First-principles data

Formula  Symmetry  System  Method  Remark  Result  experimental value
SnTiSr₂O₆  P4/mmm  -  PBE  -  volume 13.2 Å³ per atom  -
NiPtCoFe  Pmmm  -  PBEsol  -  lowest optical phonon at the zone centre (negative if imaginary) 132.6 cm⁻¹  -
AlNaSSe  R3m  -  LDA  -  shear modulus (Hill average) 7.23 GPa; Young's modulus (Hill average) 20.33 GPa; elastic constant C11 58.78 GPa; elastic constant C12 29.65 GPa; elastic constant C13 20.62 GPa  -
ScAlGa2N4  R3m  +0.8% biaxial strain in the (0001) plane  PBE  -  lowest optical phonon at the zone centre (negative if imaginary) 106.2 cm⁻¹; mean electronic relative permittivity 8.374; long-wavelength refractive index (mean over directions) 2.894; birefringence (extraordinary less ordinary index) -0.060  -
Sc₅Y₂N₇  R-3m  +2% equibiaxial strain in (0001)  PET-MAD-S 1.6 (machine-learned potential)  -  volume 12.6 Å³ per atom  -
hexagonal GeSb₄Te₇  -  -  HSEsol  doubtful: the step to a band edge, which was taken from another method's bands, may not hold here  calculated smallest direct gap 0.326 eV  -
cubic TiSrO₃  -  +1% equibiaxial strain in (001)  r2SCAN  -  calculated band gap 2.17 eV  unstrained TiSrO3 (cubic perovskite, Pm-3m): band gap 3.25 eV
SnZnTi₄N₂  P-6m2  -  PET-OMAD-S (machine-learned potential)  -  energy of formation -1.21 eV per atom  -
Li₂HOI  Pnma  +1.8% [100]/[010] shear strain  PBE0@PBE  -  calculated smallest direct gap 6.124 eV  -
TaNbSi  Ima2  -  MACE-MPA-0 (machine-learned potential)  -  energy of formation -0.59 eV per atom  -
CdMgGe₂O₆  R3  -  PBEsol  -  mean electron mass 0.23 electron masses  -
orthorhombic PbCl₂  -  +3.6% equibiaxial strain in (010)  PBEsol  doubtful: the k-points may have missed a band edge, or a crossing of bands  mean electron mass 0.97 electron masses  -
TiZrO₄  Cm  +1.6% strain along the [010] axis, no transverse cell relaxation  GLLB-SC  -  calculated smallest direct gap 5.514 eV  unstrained TiZrO4 (alloy, Pbcn): band gap 3.65 eV (diffuse reflectance at room temperature)
Ni₂FeMoP₂  Amm2  +1% equibiaxial strain in (001)  PBEsol  -  volume 11.5 Å³ per atom  -
Ti₂CaBaO₆  Imm2  +2% equibiaxial strain in (100)  PBEsol  -  lattice constant a 5.511 Å; lattice constant b 7.958 Å; lattice constant c 5.761 Å; density 4.852 g/cm³; mean distance to the nearest neighbour 2.016 Å; shortest distance from O to its first shell of neighbours 1.845 Å  -
Al₃Ir₂Mn₃  P-6m2  uniaxially strained by +2% along [0001]  SevenNet-0 (machine-learned potential)  -  energy relative to the unstrained cell 3.610 meV/atom; uniaxial stress, positive in tension 3.678 GPa  -
Li2PbNAs  P4/mmm  +0.5% biaxial strain in the (001) plane  optB88-vdW  -  lowest optical phonon at the zone centre (negative if imaginary) -47.37 cm⁻¹  -
FePtNi2  P2/m  +0.75% biaxial strain in the (010) plane  EAM (force field)  -  energy relative to the unstrained cell 0.504 meV/atom; mean in-plane stress, positive in tension 0.897 GPa  -
Mn₅Si₃  P6₃/mcm  using the Nb₅Si₃ cell parameters  optB86b-vdW  -  spin polarisation near the Fermi level -28.79 %; largest spin moment on one atom 3.152 μB  -
ZnPbSe₂  R3m  4.5 GPa  HSE06@PBE  -  calculated smallest direct gap 1.984 eV  -
Ga₂AlN₃  P3m1  -  r2SCAN  -  elastic constant C33 433.9 GPa; elastic constant C44 100.8 GPa; Poisson's ratio (Hill average) 0.255; Vickers hardness (empirical estimate) 17.88 GPa; longitudinal speed of sound in a polycrystal 8.315 km/s; transverse speed of sound in a polycrystal 4.771 km/s  -
NiCoV₂Si₈  R3m  +2% biaxial strain in (0001), no Poisson relaxation  PBEsol  -  density of states within about 0.4 eV of the Fermi level 0.489 states/eV per atom  -
AlGa₂PAs₂  P3m1  -0.75% equibiaxial strain in (11-20)  HSE06@PBE  -  calculated band gap 1.84 eV  -
ZnLiP  F-43m  using the LiZnAs cell parameters  vdW-DF-C09  without LO-TO splitting  top optical phonon 354 cm⁻¹  unstrained ZnLiP (F-43m): highest zone-centre phonon 363 cm⁻¹ (Raman scattering)